{"compound": "WS2", "system": "sheet", "method": "revPBE", "remark": "without LO-TO splitting", "ω_max(Γ) [cm-1]": 423}
{"compound": "anatase titanium dioxide", "system": "+4.5% shear, axes [100] and [001]", "method": "rigid-ion Morse (force field)", "remark": "without LO-TO splitting", "ω_max(Γ) [cm-1]": 781, "expt.": "unstrained TiO2 (anatase, I41/amd): highest zone-centre phonon = 639 cm⁻¹ (powder, Raman)"}